DFT results

SevenNet-0 (machine-learned potential) predicts that GaAl2AsSb2 in P3m1 (-0.75% biaxial strain in the (0001) plane) has a strain energy per atom of 0.851 meV per atom and a mean in-plane stress σ∥ (positive = tensile) of -0.662 GPa.

r²SCAN predicts that Ni4SiGe3 in Pm (remark: doubtful: it includes the strain energy of another functional's geometry) has a formation energy of -0.31 eV atom⁻¹.

GGA-PBE predicts that CsGe3P3 in Pmc21 has an electron band mass of 0.51 m₀.

Measurements on unstrained NiSi (Pnma) find a volume of 12.15 Å³/atom (diffraction). LDA gives NiSi in Pmmn (+2.4% uniaxial strain along [010]) a volume per atom of 11.0 Å^3/atom.

PET-OMat-S (machine-learned potential) predicts that AlCo6P4 in P-6m2 has a G_VRH of 78.34 GPa, a polycrystalline Young's modulus (Hill) of 208.6 GPa, an elastic stiffness constant C11 of 338.8 GPa, an elastic stiffness constant C12 of 140.9 GPa, an elastic stiffness constant C13 of 154.9 GPa and an elastic stiffness constant C33 of 281.8 GPa.

PBE+D3(BJ) gives Hg2Sb2Te5 in No. 164 (under biaxial strain of +2% in the (0001) plane, other dimensions fixed) a mean in-plane stress σ∥ (positive = tensile) of 2.061 GPa.

MACE-MPA-0 (machine-learned potential) predicts that Pd3Pt3GeSi2 in P-6 has a volume per atom of 15.0 Å^3/atom.

Measurements on CuGaS2 (I-42d) find a volume of 18.75 Å³/atom (diffraction). revPBE+D3(BJ) predicts that chalcopyrite copper gallium disulfide (initial space group I-42d) has a volume per atom of 18.2 Å^3/atom.

In experiments on SiO2 (P41212), the density is 2.26 g/cm³ (cristobalite, X-ray density, phase in fly ash sintered at 1200 C, X-ray diffraction) and a = 4.979, c = 6.95 Å (low-cristobalite). GGA-PBEsol gives alpha-cristobalite SiO2 in P41212 (remark: doubtful) a ρ_calc of 2.275 g/cm^3, a lattice parameter a of 5.015 Å and a cell length c of 6.976 Å.

EAM (force field) predicts that TiCoCu2 in No. 99 (+0.5% biaxial strain parallel to (001)) (remark: doubtful: it relaxed to a cell whose proportions differ from the given one's by over 8%) has a volume per atom of 13.2 Å^3/atom.

HSE06@PBE predicts that W3MoO12 in Amm2 (-3% uniaxial strain along [100], other dimensions held) has a calculated smallest direct gap of 2.007 eV.

r²SCAN+D3(BJ) predicts that GaB3N2Sb2 in No. 8 (remark: doubtful) has a mean density of states in a window of roughly ±0.2 eV centred on EF of 0.089 states/eV per atom.

r²SCAN+D3(BJ) gives Ga4Te2SeS in P3m1 an electron band mass of 0.13 m₀.

r²SCAN predicts that Mg4Te3Se in P-43m has a directionally averaged hole effective mass (harmonic mean) of 0.482 m₀.

GGA-PBE predicts that B2 WMo (uniaxial [111] strain of -4.5%, laterally clamped) (remark: without LO-TO splitting) has a highest phonon wavenumber at q = 0 (without LO–TO splitting) of 222 cm⁻¹.

LDA predicts that a two-dimensional crystal of In3Ga5Se8 (-1% equibiaxial in-plane strain) (remark: doubtful) has an ionization potential (IP) of 5.99 eV.

r²SCAN+D3(BJ) gives SnSeTe in P-3m1 (on the lattice of WSeTe) an average nearest-neighbor distance of 2.794 Å and a ⟨dNN⟩ (Sn site, 6-fold coordination) of 2.876 Å.

SevenNet-0 (machine-learned potential) gives Ga4PAsSb2 in No. 8 (under biaxial strain of +1.6% in the (001) plane, other dimensions fixed) a strain energy per atom of 4.223 meV per atom and a mean in-plane stress σ∥ (positive = tensile) of 1.577 GPa.

LDA predicts that InGaAsSb in No. 156 (under biaxial strain of +1.6% in the (10-10) plane, other dimensions fixed) has an average nearest-neighbor distance of 2.606 Å, a min. In–1NN distance of 2.636 Å and a maximum first-shell bond length around indium of 2.728 Å.

GGA-PBEsol predicts that InAlAsP in Pmm2 (-2% uniaxial strain along [100]) has a volume per atom of 24.2 Å^3/atom.

r²SCAN predicts that Ca2ZrTiO6 in No. 87 (remark: without LO-TO splitting) has a highest phonon wavenumber at q = 0 (without LO–TO splitting) of 834 cm⁻¹.

GGA-PBEsol gives GeSiN2O in Cc (-1% uniaxial strain along [010]) a lowest zone-centre optic mode frequency (negative when imaginary) of 165.6 cm⁻¹, a ⟨ε∞⟩ of 3.721 and a direction-averaged n(0) of 1.929.

GGA-PBE predicts that Sc5NiN6 in No. 164 has a formation energy of -1.46 eV atom⁻¹.

HSE06@PBE gives CsBiF6 in R-3 (+1.8% shear strain between [1-100] and [0001]) a calculated smallest direct gap of 5.069 eV.

PET-MAD-S 1.6 (machine-learned potential) predicts that ScGaAl2N4 in No. 6 has a bulk modulus B0 of 182 GPa.

PET-OMAD-S (machine-learned potential) gives TaNb4P5 in No. 166 a formation energy of -0.66 eV atom⁻¹.

r²SCAN gives Sc3RuC4 in Immm a formation energy of -0.66 eV atom⁻¹.

PET-OMat-S (machine-learned potential) predicts that CaPbPt3O8 in No. 160 ([11-20] axis strained uniaxially by -1.5%) has a volume per atom of 14.3 Å^3/atom.

GFN1-xTB (tight binding) gives Al3P2As in No. 164 (+1% biaxial strain parallel to (0001)) a strain energy per atom of 1.300 meV per atom and a mean in-plane stress σ∥ (positive = tensile) of 1.226 GPa.

SevenNet-l3i5+D3(BJ) (machine-learned potential) predicts that NaLaPb2O6 in I-42m (remark: without LO-TO splitting) has a highest phonon wavenumber at q = 0 (without LO–TO splitting) of 586 cm⁻¹.

rSCAN gives VIrSi in No. 216 a volume per atom of 15.6 Å^3/atom.

GGA-PBE gives GaAlAsSb in No. 156 (1.5 GPa) a calculated band gap of 0.21 eV.